Computed values

Compound; Symmetry; System; Functional; Remark; Theoretical band gap [eV]; measured
tetragonal NbBaNO2; P4mm; -; HSE06 hybrid DFT; -; 2.74; NbBaNO2 (alloy, Pm-3m): band gap = 1.79 eV (diffuse reflectance)
monoclinic Pt2ZnSi2; C2/m; -; HSE12; -; 0.00; -
RuRhZnSn; F-43m; -; OFR2; -; 0.00; -
tetragonal NiPtGe; P4/nmm; -; HSE06 hybrid DFT; -; 0.00; -
rhombohedral HgPb4STe4; R3m; -; HSE06 hybrid DFT; -; 1.05; -
InPS3Se; P1; +1.5% uniaxial strain along [001]; HSE06 hybrid DFT; -; 3.17; -
orthorhombic BiZnI; Cmcm; -; HSE06+D3(BJ); -; 0.53; -
SeTe2; P1; -; HSE06+D3; doubtful: the cells may differ in a second way, such as a distortion that only some of them made, so their differences needn't come from the stated change; 1.16; -
orthorhombic SiGeO4; Pnc2; -; DD-PBE0; -; 6.46; -
tetragonal Ir2Nb2Ca; I4/mmm; -; HSE06 hybrid DFT; -; 0.00; -
tetragonal AlScN2; P4/mmm; pressurized to 8 GPa; GLLB-SC; -; 2.20; -
cubic RhAsSe; P2_13; biaxial ε_∥ = +0.75%, (111) plane; HSE06 hybrid DFT; -; 1.43; -
CrB-type CaSi; -; -; TPSS; -; 0.00; -
GaAl4N5; I4/m; at 16 GPa; HSE06 hybrid DFT; -; 5.34; -
orthorhombic ScAsO4; Cmmm; -; DFT (PBEsol); -; 0.73; -
In4SnO8; C2/m; -2.4% uniaxial strain along [001]; DD-RSH-CAM; -; 4.12; -
monoclinic AlBaSiN3; P2_1; -; HSE06 hybrid DFT; -; 4.11; -
triclinic NaKI2Cl4; P-1; -; HSE06 hybrid DFT; -; 3.02; -
rhombohedral ZrSSe; R-3m; -; HSE06+D3(BJ); -; 1.03; ZrSSe (alloy, P-3m1): band gap = 1.32 eV (optical absorption)
Zr2PdBi3; P-4m2; on the lattice of Zr2PdSb3; HSE06 hybrid DFT; -; 0.00; -
ilmenite-type SnZnO3; -; biaxial ε_∥ = +1.5%, (0001) plane; DD-r²SCANH; -; 4.13; unstrained SnZnO3 (R-3): optical gap = 3.7 eV (at an unstated temperature, by optical absorption)
trigonal Sr3S2Te; P-3m1; -; r2SCAN meta-GGA; -; 1.96; -
rhombohedral BiGaMg2O6; R3; biaxial ε_∥ = -1.5%, (10-10) plane; AM05; -; 1.51; -
hexagonal Ni2Nb; P6/mmm; -; BEEF-vdW; -; 0.00; -
HfGeSe4; I41/a; -; HSE12s; -; 0.00; -
Si3C; P-3m1; +3% uniaxial strain along [11-20], other dimensions held; HSE06 hybrid DFT; -; 0.00; -
In2Al3N5; R3m; -1% biaxial strain in the (0001) plane; v2-sregTM; -; 1.03; -
NaCdPS4; I-4; -; DSH; -; 4.99; -
Ru2Al3; I4/mmm; +1% uniaxial strain along [100]; HSE06 hybrid DFT; -; 0.00; -
tetragonal Sc2Mg2Si2O; I4/mmm; -; HSE06 hybrid DFT; -; 0.00; -
orthorhombic Nb5Ta; Cmmm; -; DFT (PBEsol); -; 0.00; -
monoclinic TiZrSe4; P2/m; +3% (100) biaxial strain, out-of-plane dimension fixed; MVS; -; 0.25; -